DFT results

In the lab, MnSeO3 (Pnma) shows an ordered moment of 4.64 μB (for Mn, 2.6 K, neutron powder diffraction). When MnSeO3 (Pnma) is calculated with r2SCAN (remark: not the ground state), the maximum site-projected spin moment is 4.566 μB.
We ran r2SCAN on oxygen-site chlorine in tetragonal scheelite BiVO4 (I41/a) (6.25% Cl-doped) (remark: doubtful: differences from other cells or methods may come from unequal k-meshes, smearings or other settings) and found that its maximum site-projected spin moment is 0.687 μB.
Experimentally, CsNiCl3 (P63/mmc) has an ordered moment of 0.9 μB (for Ni, neutron diffraction). We ran LDA on CsNiCl3 (P63/mmc) and found that its maximum site-projected spin moment is 1.385 μB.
When FeCl3 (R-3) is measured, the ordered moment is 4.3 μB (for Fe, 4.2 K). We ran HSE06 on molysite (FeCl3) (remark: not the ground state) and found that its maximum site-projected spin moment is 4.121 μB.
We ran PBE on oxygen-site nitrogen (next to 2 Mg and 4 Zn) in Mg2ZnO3 (I4/mmm) (6.67% N doping, +0.75% biaxial strain in the (001) plane) and found that its maximum site-projected spin moment is 0.143 μB.
When Mg6CrZnO8 (P4/mmm) is calculated with HSEsol, the maximum site-projected spin moment is 3.129 μB.
When hafnium-site niobium (site 1 of 2) in ordered Hf0.75Zr0.25O2 (Amm2) (1 in every 6 substituted) is calculated with PBEsol (remark: doubtful: two programs disagree under PBEsol), the maximum site-projected spin moment is 0.725 μB.
We ran PBE on a neutral cesium vacancy in vacancy-ordered double perovskite Cs2SnBr6 (Fm-3m) (supercell of 36 atoms) and found that its maximum site-projected spin moment is 0.049 μB.
We ran HSE06 on Nb4MnC2S4 (P2/m) and found that its maximum site-projected spin moment is 3.994 μB.
We ran HSE06 on a nanosheet of CrSBr and found that its maximum site-projected spin moment is 3.038 μB.
We ran LDA on a nanosheet of MnBi2Se2Te2 (R-3m) (number of layers: 1) and found that its maximum site-projected spin moment is 4.173 μB.
We ran PBEsol on Na2Mn3O7 (P-1) and found that its maximum site-projected spin moment is 2.383 μB.
When the (11-20) facet of RhCo (P-6m2) (film thickness 5.2 Å) is calculated with PBEsol, the maximum site-projected spin moment is 2.018 μB.
When Li2FeCl4 (Cmmm) is calculated with PBEsol, the maximum site-projected spin moment is 3.431 μB.
We ran r2SCAN on carbon-site phosphorus in Rb2PdC2 (P-3m1) (-0.75% (0001) epitaxial strain, dopant fraction 1/12) and found that its maximum site-projected spin moment is 0.139 μB.
We ran r2SCAN on NaCoZr2F11 (C2/m) and found that its maximum site-projected spin moment is 2.773 μB.
When CaMn2Sb2 (P-3m1) is measured, the ordered moment is 2.8 μB (trigonal CaAl2Si2-type, for Mn, neutron diffraction). We ran PBE on CaMn2Sb2 (P-3m1) and found that its maximum site-projected spin moment is 3.828 μB.
We ran AM05 on a nanosheet of TiCl3 and found that its maximum site-projected spin moment is 0.895 μB.
We ran LDA on C substituting for N in willemite-II Si3N4 (I-43d) (1 in 16) and found that its maximum site-projected spin moment is 0.662 μB.
In experiments on FeCo (Pm-3m), the ordered moment is 2.9 μB (for Fe). We ran PW91 on FeCo (Pm-3m) and found that its maximum site-projected spin moment is 2.715 μB.
We ran PBEsol on rhombohedral GdOF and found that its maximum site-projected spin moment is 6.784 μB.
We ran PBEsol on CaCrF4 (I4/mcm) and found that its maximum site-projected spin moment is 3.424 μB.
We ran RPBE+D3 on iodine-site tellurium in Na3Cl2I (P-3m1) (biaxially strained by +2.4% in the ordered crystal's own (0001) plane, 1 out of 4) and found that its maximum site-projected spin moment is 0.321 μB.
Experiment gives KFeS2 (C2/c) an ordered moment of 2.43 μB (powder, for Fe, neutron diffraction). We ran SCAN on KFeS2 (C2/c) and found that its maximum site-projected spin moment is 3.299 μB.
When sulfur-site bismuth (site 1 of 4) in ordered W0.75Mo0.25S2 (P-6m2) (1 in every 24 substituted) is calculated with r2SCAN, the maximum site-projected spin moment is 0.172 μB.
When a nanosheet of MnPS3 (C2/m) (number of layers: 1) is calculated with LDA (remark: not the ground state), the maximum site-projected spin moment is 4.196 μB.
We ran HSEsol on TiTaO4 (P21/c) and found that its maximum site-projected spin moment is 0.666 μB.
We ran r2SCAN on a neutral indium vacancy in InGa2P3 (P63mc) (supercell of 36 atoms) and found that its maximum site-projected spin moment is 0.380 μB.
When ordered Ni2Si0.5Ge0.5O4 (F-43m) is calculated with PW91, the maximum site-projected spin moment is 1.599 μB.
In experiments on Sr2MnO4 (I4/mmm), the ordered moment is 2.42 μB (K2NiF4 type, for Mn, along c, neutron diffraction). We ran WC on Ruddlesden-Popper Sr2MnO4 and found that its maximum site-projected spin moment is 2.552 μB.
We ran PBEsol on the (001) surface of CrB (Cmcm) (15.9 Å film) (remark: doubtful: differences from other cells or methods may come from unequal k-meshes, smearings or other settings) and found that its maximum site-projected spin moment is 1.074 μB.
We ran PBE on the (1 0 0) facet of MnVO4 (Pmn21) (film thickness 4.3 Å) and found that its maximum site-projected spin moment is 3.035 μB.